- monoclinic MgZn3S4 (space group Pm), uniaxial strain ∥ [010]: +2.4%: PBE+D4 calculated smallest direct gap 2.358 eV; vs lab value: Zn0.75Mg0.25S (alloy, P63mc): band gap = 3.95 eV (film, 300 K, optical transmission)
- rhombohedral SnZnSSe (space group R3m): HSE06@PBE calculated smallest direct gap 1.654 eV
- tetragonal Mg2SnTiO6 (space group P4/mmm), at 3 GPa: DFT-PBEsol calculated smallest direct gap 1.431 eV
- monoclinic CaGa4O7 (space group C2/c), uniaxial strain ∥ [001]: -3%: HSE06@PBE calculated smallest direct gap 4.062 eV
- rhombohedral NaBiSe2 (space group R-3m): DFT-PBEsol calculated smallest direct gap 1.219 eV
- monoclinic Ge5Si11 (space group Pm), -0.5% equibiaxial strain in (001): PBE0@PBE calculated smallest direct gap 1.710 eV
- rhombohedral SrHfO3 (strontium hafnium oxide) (space group R3m): DFT (LDA) calculated smallest direct gap 3.841 eV; vs lab value: SrHfO3 (Pnma): band gap = 6.1 eV (film, spectroscopic ellipsometry)
- LiOH (space group P4/nmm), +1.5% uniaxial strain along [100]: GLLB-SC calculated smallest direct gap 8.255 eV
- 3R-WS2 (space group R3m): PBE+D3(BJ) calculated smallest direct gap 1.914 eV; vs lab value: smallest direct gap = 2.06 eV (3R, 77 K, A exciton transition energy, exciton binding not added)
- trigonal YAgZnP2 (space group P3m1): HSE06@PBE calculated smallest direct gap 1.477 eV
- tetragonal HfZrO4 (hafnium zirconate) (space group P-4m2), +2% equibiaxial strain in (001): HSE06@PBE calculated smallest direct gap 5.996 eV
- tetragonal BaPb3Al2Ta2O12 (space group I4mm): DFT-HSE06 calculated smallest direct gap 2.839 eV
- Tl2BrI (space group P4/mmm): HSE06@PBE calculated smallest direct gap 2.552 eV
- orthorhombic MgCdZn2S4 (space group Amm2): HSE06@PBE calculated smallest direct gap 3.031 eV
- Sn3PbO4, sheet, +1.6% uniaxial strain in its plane, at right angles to a shortest lattice vector, other dimensions held: optB86b-vdW calculated smallest direct gap 2.647 eV
- cubic perovskite caesium cadmium fluoride (space group Pm-3m): HSE06@PBE calculated smallest direct gap 6.717 eV